Computed values

Within PBEsol, K3H2F (Immm) (remark: without LO-TO splitting) is found to have a highest zone-center phonon frequency of 689 cm-1.
Within PBEsol, MnFe2Ni intermetallic (P4/mmm, no. 123) (2.5 GPa) (remark: doubtful; without LO-TO splitting) is found to have a highest zone-center phonon frequency of 281 cm-1.
Within PBEsol, the gold tin arsenide AuSnAs (R3m, no. 160) (remark: without LO-TO splitting) is found to have a highest zone-center phonon frequency of 271 cm-1.
Within rVV10, C2BiO3 (C2/m, no. 12) (biaxial ε∥ = -1.6%, (100) plane) (remark: without LO-TO splitting) is found to have a highest zone-center phonon frequency of 1746 cm-1.
Within MACE-MPA-0 (machine-learned potential), the barium tantalum tin oxide Ba2TaSnO6 (P4/mmm, no. 123) (uniaxial strain ε = +0.75% along [110]) (remark: without LO-TO splitting) is found to have a highest zone-center phonon frequency of 560 cm-1.
Within HSE06, the indium manganese zinc fluoride In2MnZnF6 (Fm-3m, no. 225) (+2% (110) biaxial strain, out-of-plane dimension fixed) (remark: without LO-TO splitting) is found to have a highest zone-center phonon frequency of 434 cm-1.
Within r2SCAN+D3(BJ), HfTiSe4 (P2/m) (-1% biaxial strain in the (100) plane) (remark: without LO-TO splitting) is found to have a highest zone-center phonon frequency of 282 cm-1.
Pd2Cl5F3 (Cm, no. 8) (-3.6% (001) biaxial strain, out-of-plane dimension fixed) was studied in r2SCAN (remark: without LO-TO splitting), where its highest zone-center phonon frequency equals 628 cm-1.
cobalt monosilicide (Pnma, no. 62) (biaxial ε∥ = -1.2%, (001) plane) was studied in GFN1-xTB (tight binding) (remark: doubtful: it relaxed to a cell whose proportions differ from the given one's by over 8%; without LO-TO splitting), where its highest zone-center phonon frequency equals 423 cm-1. Experimentally, unstrained CoSi (B20 cubic, P213) has a highest zone-centre phonon of 423.4 cm⁻¹ (single crystal, 40 K, inelastic neutron scattering).
Within PBEsol, the tantalum molybdenum tin phosphide Ta3MoSnP3 (Amm2, no. 38) (remark: without LO-TO splitting) is found to have a highest zone-center phonon frequency of 381 cm-1.
Within HSE06, KMg4Bi3 intermetallic (R-3m, no. 166) (remark: without LO-TO splitting) is found to have a highest zone-center phonon frequency of 288 cm-1.
Within optB88-vdW, Pb2TeI2 (R-3m) (remark: without LO-TO splitting) is found to have a highest zone-center phonon frequency of 112 cm-1.
Within PBEsol, MgCd2S2Te (P3m1, no. 156) (remark: without LO-TO splitting) is found to have a highest zone-center phonon frequency of 297 cm-1.
Within HSE06, the rubidium tin hydride RbSnH2 (C2, no. 5) (remark: without LO-TO splitting) is found to have a highest zone-center phonon frequency of 1584 cm-1.
Within r2SCAN+D3(BJ), CdSbSe3 (R-3, no. 148) (remark: without LO-TO splitting) is found to have a highest zone-center phonon frequency of 256 cm-1.
K6Cu2IBr3 (C2, no. 5) (in the K6Au2IBr3 lattice) was studied in PBEsol (remark: without LO-TO splitting), where its highest zone-center phonon frequency equals 135 cm-1.
GeSiC2 (R3m, no. 160) was studied in r2SCAN (remark: without LO-TO splitting), where its highest zone-center phonon frequency equals 818 cm-1.
rammelsbergite (nickel diarsenide) was studied in PBEsol (remark: without LO-TO splitting), where its highest zone-center phonon frequency equals 297 cm-1.
Within PBEsol, CsKAuP (P21/m) (at 2 GPa) (remark: without LO-TO splitting) is found to have a highest zone-center phonon frequency of 327 cm-1.
Within MACE-MPA-0 (machine-learned potential), antiperovskite La3AlC (in the La3AlO lattice) (remark: without LO-TO splitting) is found to have a highest zone-center phonon frequency of 174 cm-1.
HfNbFe intermetallic (Imma, no. 74) (in the TaNbFe lattice) was studied in PET-OMat-S (machine-learned potential) (remark: without LO-TO splitting), where its highest zone-center phonon frequency equals 358 cm-1.
Pd2AgSn intermetallic (Fm-3m, no. 225) was studied in PBEsol (remark: without LO-TO splitting), where its highest zone-center phonon frequency equals 174 cm-1.
Within MACE-MPA-0 (machine-learned potential), molybdenum trichloride (R-3c, no. 167) (remark: without LO-TO splitting) is found to have a highest zone-center phonon frequency of 289 cm-1.
SrCd2Al3 intermetallic (P6/mmm, no. 191) was studied in PBEsol (remark: without LO-TO splitting), where its highest zone-center phonon frequency equals 313 cm-1.
YZnPO (R-3m, no. 166) was studied in HISS (remark: without LO-TO splitting), where its highest zone-center phonon frequency equals 489 cm-1.
Within r2SCAN, Be2Al2Si2P5N (P1) (remark: without LO-TO splitting) is found to have a highest zone-center phonon frequency of 672 cm-1.
the potassium iridium telluride KIrTe2 (P-3m1, no. 164) was studied in r2SCAN+D3(BJ)-ATM (remark: without LO-TO splitting), where its highest zone-center phonon frequency equals 183 cm-1.
Pb3PtS7Te (R3m) was studied in r2SCAN (remark: without LO-TO splitting), where its highest zone-center phonon frequency equals 334 cm-1.
Within PET-MAD-S 1.6 (machine-learned potential), the niobium tantalum molybdenum boride NbTa2MoB4 (Amm2, no. 38) (remark: without LO-TO splitting) is found to have a highest zone-center phonon frequency of 639 cm-1.
LaAuSe2 (Pnnm) was studied in r2SCAN (remark: without LO-TO splitting), where its highest zone-center phonon frequency equals 227 cm-1.
Within rVV10, VTaCSe2 (P3m1, no. 156) (biaxial ε∥ = +1.5%, (11-20) plane) (remark: without LO-TO splitting) is found to have a highest zone-center phonon frequency of 556 cm-1.
Within PET-MAD-S 1.6 (machine-learned potential), GeSi3 (P-6m2) (remark: without LO-TO splitting) is found to have a highest zone-center phonon frequency of 497 cm-1. In experiments on Si0.75Ge0.25 (diamond-type random alloy, Fd-3m), the highest zone-centre phonon is 502 cm⁻¹ (film, 300 K, Raman scattering).